When NiAuSn8 [C222, No. 21] (uniaxially strained by +4.5% along [001]) is calculated with PBE, the maximum distance from Au to its first-shell neighbors is 2.969 Å and the average lateral strain is -0.911 %.
When HgZn3S4 [P3m1, No. 156] ((0001) in-plane biaxial strain of -0.75%) is calculated with PBE, the lowest q = 0 optical phonon frequency ν_opt (minus sign if imaginary) is 31.69 cm-1.
We ran PBE on La2Sb [I4/mmm, No. 139] (biaxially strained by +2% in the (001) plane, cell otherwise fixed) and found that its average nearest-neighbor distance is 3.357 Å, its min. Sb–1NN distance is 3.357 Å and its maximum distance from Sb to its first-shell neighbors is 3.455 Å.
We ran LDA (VWN) on YLuSe2F2 [R-3m] (+0.8% biaxial strain in the (0001) plane) and found that its calculated bandgap is 1.73 eV.
When AgLi6BiO6 [R-3m, No. 166] is calculated with MACE-MPA-0 (machine-learned potential) (remark: doubtful: the cell is unstable against strain in DFT), the c11 is 116.1 GPa, the c12 is 85.93 GPa, the c13 is 58.63 GPa, the c33 is 148.8 GPa and the c44 is 11.46 GPa.
We ran LAK on SnC7 [P-43m, No. 215] and found that its lowest q = 0 optical phonon frequency ν_opt (minus sign if imaginary) is 311.7 cm-1.
When Li3Mg2Bi2 [C2/m, No. 12] is calculated with PET-MAD-S 1.6 (machine-learned potential), the V/N is 23.5 Å^3/atom.
We ran PBE on ScInGaAlO6 [R3] (+3% biaxial strain in the (0001) plane, other dimensions held) and found that its calculated bandgap is 2.69 eV.
When alpha-SnO [P4/nmm] (+1.5% biaxial strain in the (001) plane, other dimensions held) is calculated with optB88-vdW, the ΔE vs. the undeformed cell is 4.132 meV atom⁻¹ and the half-trace of the in-plane stress tensor (compression negative) is 2.162 GPa.
We ran PBEsol on Ag2InScO4 [P-3m1] and found that its electron band mass is 0.38 m_0.
We ran PBEsol on HfZrTi2O8 [P-4m2] (-2.4% biaxial strain in the (110) plane) and found that its lowest q = 0 optical phonon frequency ν_opt (minus sign if imaginary) is -131.9 cm-1, its ⟨ε∞⟩ is 5.532 and its long-wavelength index of refraction (isotropic average) is 2.352.
In the lab, CsI (Pm-3m) at ambient pressure shows a band gap of 6.4 eV. When CsCl-type cesium iodide (under 3 GPa) is calculated with LDA, the calculated smallest direct gap is 4.520 eV.
We ran PBE on barium zirconate (BaZrO3) [Pm-3m, No. 221] (in the BaTiO3 lattice) and found that its average nearest-neighbor distance is 2.177 Å and its average of the 6 shortest interatomic distances from the Zr site is 2.010 Å.
When SrAl2HfO6 [P4/mmm, No. 123] is calculated with SevenNet-l3i5 (machine-learned potential) (remark: without LO-TO splitting), the highest Γ-point phonon frequency is 932 cm-1.
We ran LDA on Ti3Co3GeSi2 [P-62m, No. 189] and found that its lattice parameter a is 5.926 Å, its lattice parameter c is 3.707 Å, its D_calc is 6.615 g cm⁻³ and its average nearest-neighbor distance is 2.375 Å.
We ran RPBE on BaMgC2O6 [R-3m, No. 166] ((10-10) in-plane biaxial strain of +2.25%) and found that its calculated smallest direct gap is 4.243 eV.
When Hf2Si3C5 [R3m, No. 160] is calculated with PBEsol, the formation energy is -0.11 eV atom⁻¹.
Experimentally, Pd (Fm-3m) has a C44 of 72 GPa (cubic, single crystal, 298 K, adiabatic), a Poisson's ratio of 0.394 (fcc), a longitudinal speed of sound of 4540 m/s (fcc, 293 K), a transverse speed of sound of 1.958 km/s (298 K, quasi-isotropic) and a Debye temperature of 275 K. We ran PBE on palladium (Pd) and found that its c44 is 63.15 GPa, its Poisson's ratio (Hill) is 0.383, its aggregate compressional wave velocity VP is 4.412 km s⁻¹, its aggregate shear-wave velocity VS is 1.921 km s⁻¹ and its θD^el is 260.1 K.
When Bi5Sb3Se12 [Pm, No. 6] (sheared by +1.8% between the [100] and [010] axes) is calculated with r2SCAN+D3(BJ), the electron band mass is 0.36 m_0.
When PbSc2ZrO6 [R32, No. 155] is calculated with MACE-MPA-0 (machine-learned potential), the lowest q = 0 optical phonon frequency ν_opt (minus sign if imaginary) is -253.8 cm-1.
We ran PBE on Nb3W3C2N4 [Cm, No. 8] ((001) in-plane biaxial strain of +2.25%) and found that its electronic density of states near the Fermi level (within about 0.4 eV) is 0.202 states/eV per atom, its ΔE vs. the undeformed cell is 21.20 meV atom⁻¹ and its half-trace of the in-plane stress tensor (compression negative) is 13.91 GPa.
When SnSi4Ge5 [I-4m2, No. 119] (uniaxially strained by +1% along [110], zero transverse strain) is calculated with PBEsol, the ΔE vs. the undeformed cell is 0.785 meV atom⁻¹ and the uniaxial stress (tension positive) is 1.229 GPa.
When unstrained Sr2NiMoO6 (I4/m) is measured, the ordered moment is 1.88 μB (for Ni, 20 K, neutron powder diffraction). When Sr2NiMoO6 [I4/m] (+2% uniaxial strain along [100]) is calculated with r2SCAN+rVV10, the highest spin magnetic moment among all atomic sites is 1.674 μB.
When Sn5Ge2Si5 [Pmm2, No. 25] is calculated with MS2 (remark: doubtful: it includes the strain energy of another functional's geometry), the formation energy is 0.15 eV atom⁻¹.